DFT results

optB88-vdW gives monoclinic PtNiGeSi (#11) a near-Fermi-level density of states (DOS, window half-width ≈ 0.2 eV) of 0.362 states/eV per atom.
DFT (PBE) predicts that orthorhombic AgCuPdSn (#25) has a near-Fermi-level density of states (DOS, window half-width ≈ 0.2 eV) of 0.323 states/eV per atom.
PBE+D3(BJ) predicts that hexagonal titanium disulphide (#194) (remark: doubtful) has a near-Fermi-level density of states (DOS, window half-width ≈ 0.2 eV) of 0.281 states/eV per atom.
DFT (PBE) gives trigonal ordered PdPtSe0.5S0.5Te (#156) a near-Fermi-level density of states (DOS, window half-width ≈ 0.2 eV) of 0.510 states/eV per atom.
DFT (PBEsol) gives L10 CoNi (P4/mmm) (at 10 GPa) a near-Fermi-level density of states (DOS, window half-width ≈ 0.2 eV) of 1.037 states/eV per atom, an average v_F of 3.560 10⁵ m/s, a spin polarization near the Fermi level of -72.76 % and a largest single-site spin moment (m_max) of 1.709 μB. In the lab, CoNi (alloy, Fm-3m) at ambient pressure shows an ordered moment of 1.8 μB (for Co, neutron diffuse scattering).
PBEsol+D3(BJ) predicts that B1 germanium carbide has a near-Fermi-level density of states (DOS, window half-width ≈ 0.2 eV) of 0.416 states/eV per atom and an average v_F of 7.159 10⁵ m/s.
DFT (PBEsol) gives rock-salt lutetium monosulfide (-3% equibiaxial strain in (110), other strain components zero) a near-Fermi-level density of states (DOS, window half-width ≈ 0.2 eV) of 0.368 states/eV per atom, an average v_F of 10.05 10⁵ m/s, a strain energy per atom of 30.65 meV per atom and a mean biaxial stress (tension positive) of -9.426 GPa.
r2SCAN meta-GGA predicts that orthorhombic ordered W0.5Mo0.5N (#25) (-1% [100] uniaxial strain) (remark: doubtful: the average over energy may be far from the value at the Fermi level itself, and can even change the other way) has a near-Fermi-level density of states (DOS, window half-width ≈ 0.2 eV) of 0.504 states/eV per atom.
DFT (PBEsol) gives Ru3HgC (Pm-3m) (-2% uniaxial strain along [110]) a near-Fermi-level density of states (DOS, window half-width ≈ 0.2 eV) of 1.318 states/eV per atom.
r2SCAN meta-GGA predicts that B2 NiAl (Pm-3m) (at 12 GPa) has a near-Fermi-level density of states (DOS, window half-width ≈ 0.2 eV) of 0.374 states/eV per atom, an average v_F of 7.876 10⁵ m/s and a m.p. of 2573 K. Experimentally, NiAl (Pm-3m) at ambient pressure has a melting point of 1955 K (differential thermal analysis).
DFT (PBEsol) gives Pb3Si5 (Pmm2) a near-Fermi-level density of states (DOS, window half-width ≈ 0.2 eV) of 0.277 states/eV per atom.
rev-vdW-DF2 gives hexagonal CrPF (#187) (lattice parameters set to WPF values) a near-Fermi-level density of states (DOS, window half-width ≈ 0.2 eV) of 1.111 states/eV per atom, a spin polarization near the Fermi level of 52.96 % and a largest single-site spin moment (m_max) of 1.889 μB.
PW91 predicts that tetragonal CuIn (#123) (lattice parameters set to AgIn values) has a near-Fermi-level density of states (DOS, window half-width ≈ 0.2 eV) of 0.404 states/eV per atom and an average v_F of 11.09 10⁵ m/s.
DFT (PBE) gives a sheet of WSSe (on the lattice of PtSSe) (remark: doubtful) a near-Fermi-level density of states (DOS, window half-width ≈ 0.2 eV) of 0.452 states/eV per atom.
optB88-vdW gives tetragonal InH2F (#123) a near-Fermi-level density of states (DOS, window half-width ≈ 0.2 eV) of 0.067 states/eV per atom.
DFT (PBEsol) gives hexagonal MoTaS4 (#187) a near-Fermi-level density of states (DOS, window half-width ≈ 0.2 eV) of 0.391 states/eV per atom.